{"compound": "MgZnGeSb2", "space_group": "P-6m2", "method": "LDA", "average DOS within approximately ±0.2 eV of the Fermi level [states/eV per atom]": 0.356}
{"compound": "Pt2CoNi2Al5", "space_group": "C2/m", "method": "PBEsol", "a [Å]": 12.70, "b [Å]": 4.108, "c [Å]": 5.121, "theoretical density [g/cm^3]": 9.135, "average nearest-neighbor distance [Å]": 2.479, "conventional unit-cell parameter β [°]": 107.3}
{"compound": "rock-salt sodium bromide", "system": "at p = 4 GPa", "method": "GW (G₀W₀@PBE)", "calculated minimum direct band gap [eV]": 6.856, "experiment": "NaBr (Fm-3m) at ambient pressure: band gap = 7.1 eV"}
{"compound": "fcc copper", "method": "PBE+rVV10L", "incompressibility [GPa]": 147, "experiment": "bulk modulus = 140 GPa (fcc)"}
{"compound": "fluorite-type cobalt disilicide", "method": "PW91", "V/N [Å^3/atom]": 12.9, "experiment": "volume = 12.87 Å³/atom (diffraction)"}
{"compound": "LaScSb4", "space_group": "Amm2", "method": "PET-OMat-S (machine-learned potential)", "V/N [Å^3/atom]": 27.5}
{"compound": "InBNP", "space_group": "P3m1", "method": "PBE+D3", "frequency of the lowest Γ-point optical mode (negative values denote imaginary frequencies) [cm^-1]": 130.9}
{"compound": "ordered Cd1.5Zn1.5Ga", "space_group": "Amm2", "method": "rev-vdW-DF2", "calculated band gap [eV]": 0.00}
{"compound": "CoNiGeSi", "space_group": "Pmm2", "method": "SCAN", "average DOS within approximately ±0.2 eV of the Fermi level [states/eV per atom]": 0.492, "mean magnitude of the group velocity on the Fermi surface [10⁵ m/s]": 3.239}
{"compound": "ordered MnZr0.5Ti0.5O3", "space_group": "R3", "system": "+0.5% [1-100] uniaxial strain", "method": "PBEsol", "remark": "doubtful", "CBM effective mass [mₑ]": 2.18}
{"compound": "SrPbZr2O6", "space_group": "Pmm2", "method": "PBE", "theoretical density [g/cm^3]": 6.420, "average nearest-neighbor distance [Å]": 2.162, "a [Å]": 4.158, "b [Å]": 8.349, "c [Å]": 4.272, "average distance from the Zr site to its 5 nearest neighbors [Å]": 2.081}
{"compound": "ordered Hf0.5Ti0.5Si", "space_group": "Pmn21", "system": "(001) biaxial strain, ε = -2.25%", "method": "PET-OMAD-S (machine-learned potential)", "strain energy per atom [meV atom⁻¹]": 16.04, "mean in-plane stress (negative in compression) [GPa]": -7.589}
{"compound": "BiSb3Se6", "space_group": "R3m", "method": "LDA", "incompressibility [GPa]": 48}
{"compound": "ZrRuN2", "space_group": "P-6m2", "method": "PBEsol", "average DOS within approximately ±0.2 eV of the Fermi level [states/eV per atom]": 0.732}
{"compound": "La2TiGaO6", "space_group": "P4/mmm", "method": "PBE", "net magnetization [μ_B/atom]": 0.06}
{"compound": "MgSnN2", "space_group": "Ima2", "method": "optB88-vdW", "remark": "doubtful: it includes the strain energy of another functional's geometry", "heat of formation [eV per atom]": -0.03}
{"compound": "K2AuAs", "space_group": "Cmcm", "system": "+1% biaxial strain in the (001) plane", "method": "PBEsol", "strain energy per atom [meV atom⁻¹]": 0.805, "mean in-plane stress (negative in compression) [GPa]": 0.463}
{"compound": "Mg2InGaO5", "space_group": "P63/mmc", "method": "SevenNet-l3i5 (machine-learned potential)", "C44 [GPa]": 49.96, "ν (Hill average)": 0.331, "longitudinal sound speed in the polycrystalline material [km/s]": 6.505, "speed of sound (shear waves, polycrystal) [km/s]": 3.267, "θD from the mean sound velocity [K]": 474.4}
{"compound": "MoCrS4", "space_group": "P-6m2", "method": "SevenNet-0+D3(BJ) (machine-learned potential)", "heat of formation [eV per atom]": -0.88}
{"compound": "ZrS2O6", "space_group": "Pa-3", "method": "MACE-MPA-0 (machine-learned potential)", "incompressibility [GPa]": 63}
{"compound": "zircon-type scandium orthophosphate", "system": "(001) biaxial strain, ε = +0.5%", "method": "rSCAN", "remark": "doubtful", "mh* (harmonic average over directions) [mₑ]": 2.522}
{"compound": "TlVCGe", "space_group": "R3m", "method": "PET-OMat-S (machine-learned potential)", "incompressibility [GPa]": 45}
{"compound": "In2Sc4GaN7", "space_group": "Imm2", "method": "PBE", "CBM effective mass [mₑ]": 0.36}
{"compound": "KLaTiO4", "space_group": "P4/nmm", "system": "(001) biaxial strain, ε = +0.8%", "method": "PBEsol", "remark": "doubtful", "mh* (harmonic average over directions) [mₑ]": 4.455}
{"compound": "Al3NPAs", "space_group": "P3m1", "system": "uniaxially strained by +1.5% along [0001], zero transverse strain", "method": "PBE", "average nearest-neighbor distance [Å]": 2.172, "minimum first-shell coordination distance d_min of Al [Å]": 1.909, "longest center-to-vertex distance in the Al coordination polyhedron [Å]": 2.485}
{"compound": "TiTaN2", "space_group": "P4/mmm", "system": "+3% biaxial strain in the (001) plane", "method": "PBEsol", "average DOS within approximately ±0.2 eV of the Fermi level [states/eV per atom]": 0.467, "strain energy per atom [meV atom⁻¹]": 39.71, "mean in-plane stress (negative in compression) [GPa]": 20.26}
{"compound": "Al4PAs2Sb", "space_group": "Pm", "system": "-0.75% biaxial strain in the (010) plane", "method": "GFN1-xTB (tight binding)", "V/N [Å^3/atom]": 22.1}
{"compound": "ordered Cs0.25Rb0.75H", "space_group": "Pm-3m", "system": "-0.75% [110] uniaxial strain", "method": "PBEsol", "V/N [Å^3/atom]": 27.3}
{"compound": "Au2GeS3", "space_group": "Fdd2", "method": "PBEsol", "mh* (harmonic average over directions) [mₑ]": 0.859, "relative energy vs. the Cc polymorph [meV atom⁻¹]": -25.13}
{"compound": "ordered Al0.5Ga0.5N", "space_group": "P3m1", "system": "(11-20) biaxial strain, ε = -3%", "method": "r²SCAN+rVV10", "strain energy per atom [meV atom⁻¹]": 25.57, "mean in-plane stress (negative in compression) [GPa]": -12.56}
{"compound": "Ti3Mo3Co7", "space_group": "R3m", "system": "+1.5% biaxial strain in the (11-20) plane, other dimensions held", "method": "MACE-MPA-0 (machine-learned potential)", "strain energy per atom [meV atom⁻¹]": 7.148, "mean in-plane stress (negative in compression) [GPa]": 5.741}
{"compound": "Ge2AlTaO6", "space_group": "Fm-3m", "method": "HSE06@PBE", "calculated band gap [eV]": 3.20}